First-principles data

1T-TaS2 [P-3m1], -2.25% uniaxial strain along [11-20] / HSE06+D3(BJ) / density of states within about 0.2 eV of the Fermi level 0.383 states/eV per atom / mean Fermi velocity 6.868 10⁵ m/s
tetragonal Pd<sub>3</sub>Fe [I4/mmm, tetragonal] / DFT-HSE06 (remark: doubtful: it includes the strain energy of another functional's geometry) / formation energy -0.33 eV/atom; vs experiment: Pd3Fe (Pm-3m): formation enthalpy -63.99 kJ/mol, or -0.1658 eV/atom (high-temperature direct synthesis calorimetry)
monoclinic PtSn<sub>2</sub>HfSe<sub>8</sub> [P2/m, monoclinic] / rev-vdW-DF2 / formation energy -0.55 eV/atom
rhombohedral InCuSe<sub>2</sub> [R3m, rhombohedral] / PET-OMat-S (machine-learned potential) / energy relative to the P-4m2 order 44.98 meV/atom
tetragonal MnRb<sub>2</sub>CsO<sub>4</sub> [I-4, tetragonal], same cell size and shape as CsRb<sub>2</sub>ReO<sub>4</sub> / DFT-PBEsol / net magnetic moment 0.25 μB/atom
Ca2HfTiO6 [I4/m] / optB88-vdW / volume 12.2 Å³/atom
FeAg7 [I4/mmm] / DFT-r2SCAN / net magnetic moment 0.00 μB/atom
monoclinic Si<sub>7</sub>C [Pm, monoclinic], under an applied pressure of 10 GPa / GFN1-xTB (tight binding) / density of states within about 0.2 eV of the Fermi level 0.084 states/eV per atom
orthorhombic ScB<sub>2</sub>YN<sub>4</sub> [Pmm2, orthorhombic] / optB88-vdW (remark: doubtful: it includes the strain energy of another functional's geometry) / formation energy -0.93 eV/atom
Zn4SiGe3O12 [Cm], +3% biaxial strain in the (010) plane, other dimensions held / DFT-HSE06 / calculated band gap 4.69 eV
Mg6MnAs2 [P-62m], +1.5% uniaxial strain along [0001] / DFT (LDA) / density of states within about 0.2 eV of the Fermi level 0.652 states/eV per atom / spin polarisation near the Fermi level -47.11 % / largest spin moment on one atom 3.244 μB
triclinic C<sub>16</sub>H<sub>20</sub>S<sub>2</sub> [P-1, triclinic], under an applied pressure of 4 GPa / vdW-DF3-opt2 / volume 7.5 Å³/atom